When Y3FeO6 (space group Cmc21) is calculated with r2SCAN meta-GGA, the calculated density is 5.23 g/cm^3, the energy relative to competing phases is 8 meV atom⁻¹ and the atomisation energy per atom is 6.74 eV atom⁻¹.
When Lu2Hf5O13 (space group C2) is calculated with HSE06 hybrid DFT, the volume per atom is 11.8 Å^3/atom.
We ran r2SCAN meta-GGA on hexagonal SnAlSr (space group No. 194) and found that its volume per atom is 28.8 Å^3/atom.
We ran r2SCAN+rVV10 on alpha-Bi2O3 (space group P21/c) and found that its magnetization M is 0.00 μ_B/atom.
When alpha-BiI (space group C2/m) is calculated with HSE06 hybrid DFT, the theoretical E_g^dir is 1.22 eV. Measurements on BiI (C2/m) find a band gap of 0.17 eV (roughly, a direct gap, at 80 K, by angle-resolved photoemission, on a single crystal).
We ran r2SCAN meta-GGA on monoclinic MnVB8 (space group No. 12) and found that its formation enthalpy is -0.29 eV atom⁻¹.
We ran r2SCAN+U on pseudobrookite-type Ti2CoO5 and found that its formation enthalpy is -2.81 eV atom⁻¹.
When Li4Fe5MoO10 (space group P-1) is calculated with r2SCAN+U, the calculated density is 4.94 g/cm^3 and the energy relative to competing phases is 31 meV atom⁻¹.
When tetragonal Sr4KO4F (space group No. 87) is calculated with HSEsol, the magnetization M is 0.00 μ_B/atom.
We ran r2SCAN meta-GGA on monoclinic Mn2CrLi4P3 (space group No. 11) and found that its largest atomic magnetic moment is 3.84 μ_B, its J_s is 0.00 T and its E(lowest non-FM order) − E(FM) is -496 meV per magnetic atom.
When monoclinic CoMoO5P (space group No. 15) is calculated with HSE06 hybrid DFT, the largest atomic magnetic moment is 2.55 μ_B, the J_s is 0.00 T and the E(lowest non-FM order) − E(FM) is -50 meV per magnetic atom.
When rhombohedral MnRbCl2F (space group No. 160) is calculated with r2SCAN+rVV10, the formation enthalpy is -2.27 eV atom⁻¹.